{"compound": "WRuO4", "space_group": "Cmmm", "system": "+1.2% biaxial strain in the (001) plane", "method": "DFT (PBE)", "calculated energy gap [eV]": 0.00}
{"compound": "trigonal Pt₂Al₃", "space_group": "P-3m1, no. 164", "method": "EAM (force field)", "V/N [Å³/atom]": 16.4}
{"compound": "hexagonal ThCu₂H₂", "space_group": "P6/mmm, no. 191", "method": "r²SCAN+rVV10", "density of states N(E) averaged over approximately EF ± 0.2 eV [states/eV per atom]": 0.461}
{"compound": "trigonal Al₃PAs₂", "space_group": "P3m1, no. 156", "method": "MS2", "V/N [Å³/atom]": 22.1}
{"compound": "SnCSe4", "space_group": "C2/m", "method": "DFT (PBEsol)", "ΔEf [eV atom⁻¹]": 0.32}
{"compound": "Sc₂Se₂Te", "system": "2D sheet", "method": "DFT (PBE)", "IP [eV]": 5.63}
{"compound": "Pd3AgCoIn", "space_group": "P3m1", "method": "MACE-MPA-0 (machine-learned potential)", "lowest zone-centre optic mode frequency (negative when imaginary) [cm^-1]": 71.14}
{"compound": "Ti2MoN3", "space_group": "P-3m1", "method": "MACE-MPA-0 (machine-learned potential)", "V/N [Å³/atom]": 9.8}
{"compound": "tetragonal Pb₂ZrSnO₆", "space_group": "I4/m, no. 87", "method": "DFT (r2SCAN)", "hole effective mass mh* harmonically averaged over directions [m₀]": 0.879}
{"compound": "InGaN2", "space_group": "P3m1", "system": "+1.5% biaxial strain in the (0001) plane", "method": "PET-OMAD-S (machine-learned potential)", "strain-induced change in total energy [meV/atom]": 5.291, "mean in-plane stress σ∥ (positive = tensile) [GPa]": 4.082}
{"compound": "tetragonal NaAgSe", "space_group": "P4/nmm, no. 129", "method": "DFT (PBEsol)", "remark": "doubtful", "C44 [GPa]": 16.09, "ν (Hill average)": 0.311, "longitudinal sound velocity vl (polycrystalline) [km/s]": 3.410, "S-wave velocity of the polycrystalline material [km/s]": 1.787, "θD from the mean sound velocity [K]": 215.1}
{"compound": "LuTaO4", "space_group": "P-4m2", "method": "DFT (PBEsol)", "remark": "without LO-TO splitting", "maximum zone-center phonon frequency (no LO-TO splitting) [cm^-1]": 672}
{"compound": "orthorhombic PbSnO₃", "space_group": "Amm2, no. 38", "system": "-3% [001] uniaxial strain", "method": "DFT (PBE)", "cell length a [angstrom]": 4.148, "unit-cell parameter b [angstrom]": 5.897, "c-axis lattice parameter [angstrom]": 5.732, "mass density [g/cm3]": 8.857, "average nearest-neighbor distance ⟨dNN⟩ [angstrom]": 2.114, "minimum first-shell distance around Sn [angstrom]": 2.029, "measured": "unstrained PbSnO3 (phase not stated): density 8.1 g/cm³"}
{"compound": "monoclinic ScAl₃N₄", "space_group": "Pm, no. 6", "method": "mBJ", "calculated direct gap Eg,dir [eV]": 4.873}
{"compound": "cubic perovskite BaTiO₃", "system": "uniaxially strained by +4.5% along [001], zero transverse strain", "method": "DFT (PBEsol)", "average nearest-neighbor distance ⟨dNN⟩ [angstrom]": 2.174, "minimum first-shell distance around Ba [angstrom]": 2.816, "longest Ba bond length in the first coordination shell [angstrom]": 2.880}
{"compound": "L21 MnNi₂Ge", "method": "DFT (r2SCAN)", "C12 [GPa]": 169.4, "C44 [GPa]": 90.26, "maximum spin magnetic moment on a single atom [μB]": 3.678, "ν (Hill average)": 0.405}
{"compound": "NaBiO3", "space_group": "R3c", "system": "started as R3c", "method": "LAK", "hole effective mass mh* harmonically averaged over directions [m₀]": 7.260}
{"compound": "emplectite CuBiS₂", "system": "biaxial ε∥ = +1.2%, (001) plane", "method": "DFT (PBE)", "hole effective mass mh* harmonically averaged over directions [m₀]": 2.721, "strain-induced change in total energy [meV/atom]": 0.782}
{"compound": "alpha-WSnO₄", "system": "biaxial ε∥ = -2.4%, (010) plane", "method": "DFT (r2SCAN)", "cell length a [angstrom]": 5.481, "unit-cell parameter b [angstrom]": 11.92, "c-axis lattice parameter [angstrom]": 4.892, "mass density [g/cm3]": 7.619, "average nearest-neighbor distance ⟨dNN⟩ [angstrom]": 1.911, "minimum first-shell distance around Sn [angstrom]": 2.177, "measured": "WSnO4 (Pnna): a = 5.627, b = 11.649, c = 4.997 Å (diffraction, on the paper's own axes)"}
{"compound": "rhombohedral Na₂NbBiO₆", "space_group": "R-3, no. 148", "method": "MACE-MPA-0 (machine-learned potential)", "lowest zone-centre optic mode frequency (negative when imaginary) [cm^-1]": -27.78}
{"compound": "Pb4SSeTe2", "space_group": "Pm", "method": "rev-vdW-DF2", "V/N [Å³/atom]": 31.5}
{"compound": "orthorhombic MgZnO₂", "space_group": "Pmn2₁, no. 31", "system": "-1.6% [001] uniaxial strain", "method": "PET-MAD-S 1.6 (machine-learned potential)", "V/N [Å³/atom]": 11.8}
{"compound": "elpasolite Cs₂NaBiF₆", "system": "with the lattice vectors of Cs₂NaYF₆", "method": "PBE0@PBE", "calculated direct gap Eg,dir [eV]": 7.426}
{"compound": "Ge2InGaTe5", "space_group": "P3m1", "system": "at 2 GPa", "method": "DFT (LDA)", "V/N [Å³/atom]": 25.7}
{"compound": "hexagonal BiTaSe₄", "space_group": "P-6m2, no. 187", "method": "DFT (LDA)", "density of states N(E) averaged over approximately EF ± 0.2 eV [states/eV per atom]": 0.763}
{"compound": "trigonal LiYCr₃O₈", "space_group": "P3m1, no. 156", "method": "PBE+U", "cell length a [angstrom]": 5.846, "c-axis lattice parameter [angstrom]": 4.960}
{"compound": "monoclinic CdSbTe₃", "space_group": "C2/m, no. 12", "method": "RPBE+D3", "remark": "doubtful: it includes the strain energy of another functional's geometry", "ΔEf [eV atom⁻¹]": -0.06}
{"compound": "tetragonal Re₃Mn₃In₂C₂", "space_group": "P4mm, no. 99", "method": "PET-OMat-S (machine-learned potential)", "remark": "not the ground state", "ΔEf [eV atom⁻¹]": 0.20}
{"compound": "cubic PbZrO₃", "space_group": "Pm-3m, no. 221", "method": "DFT (PBEsol)", "bulk modulus [GPa]": 170, "measured": "PbZrO3 (orthorhombic (I), Pbam): bulk modulus 154 GPa (K0' fixed at 4, Birch-Murnaghan fit, X-ray diffraction)"}
{"compound": "monoclinic In₃AlP₂As₂", "space_group": "Cm, no. 8", "system": "biaxial ε∥ = -1%, (001) plane", "method": "PW91", "hole effective mass mh* harmonically averaged over directions [m₀]": 0.121}
{"compound": "monoclinic Mo₄Te₃S₅", "space_group": "Cm, no. 8", "method": "PBE+D3(BJ)", "cell length a [angstrom]": 26.33, "unit-cell parameter b [angstrom]": 3.274, "c-axis lattice parameter [angstrom]": 5.611, "mass density [g/cm3]": 6.454, "average nearest-neighbor distance ⟨dNN⟩ [angstrom]": 2.474, "conventional-cell β [degrees]": 99.52}
{"compound": "cubic FePb₂TaO₆", "space_group": "Fm-3m, no. 225", "system": "with the lattice vectors of ScPb₂TaO₆", "method": "DFT (PBEsol)", "calculated energy gap [eV]": 0.25}